Calculated properties

DFT-r2SCAN predicts that AlInZnO$_{4}$ (Imma) has a computed band gap E$_{g}$ of 2.8 eV.

GLLB-SC predicts that ordered Sc$_{0.5}$Al$_{0.5}$N (R-3m) has a computed band gap E$_{g}$ of 2.4 eV.

DFT-PBE predicts that Ta3NbAl4 (I4/mmm) has a computed band gap E$_{g}$ of 0.0 eV.

DFT-PBEsol predicts that Mo (Im-3m) (at 4.5 GPa) has a computed band gap E$_{g}$ of 0.0 eV. As measured, Mo (Im-3m) at ambient pressure has a band gap of 0 eV (a metal, no gap).

DFT (LDA) predicts that ordered Mg$_{0.25}$Zn$_{0.75}$O (Amm2) (uniaxially strained by -2.4% along [010]) has a computed band gap E$_{g}$ of 1.2 eV. Experimentally, Mg0.25Zn0.75O (alloy, wurtzite, P63mc) has a band gap of 3.8 eV (film, 300 K, optical absorption).

DFT (LDA) gives TaSi$_{7}$C$_{4}$Ge$_{4}$ (P3m1) a computed band gap E$_{g}$ of 0.0 eV.

DFT-HSE06 predicts that Sc5InN6 (P2/m) has a computed band gap E$_{g}$ of 1.5 eV.

PBE+D3(BJ) predicts that ReSnS$_{4}$ (P-6m2) has a computed band gap E$_{g}$ of 0.0 eV.

HSEsol predicts that ordered Sn$_{0.125}$Si$_{0.875}$C (P3m1) (under biaxial strain of +1.2% in the (0001) plane) has a computed band gap E$_{g}$ of 1.8 eV.

DFT-PBE gives NiCo2SiGe (P-6m2) (+1.5% biaxial strain in the (0001) plane) a computed band gap E$_{g}$ of 0.0 eV.

DFT-PBEsol gives ScInZn$_{2}$O$_{5}$ (P6$_{3}$/mmc) a computed band gap E$_{g}$ of 1.6 eV.

AM05 predicts that 4H-ZnS (+1.6% (0001) biaxial strain, out-of-plane dimension fixed) has a computed band gap E$_{g}$ of 2.3 eV. When unstrained ZnS (4H, P63mc) is measured, the band gap is 3.85 eV.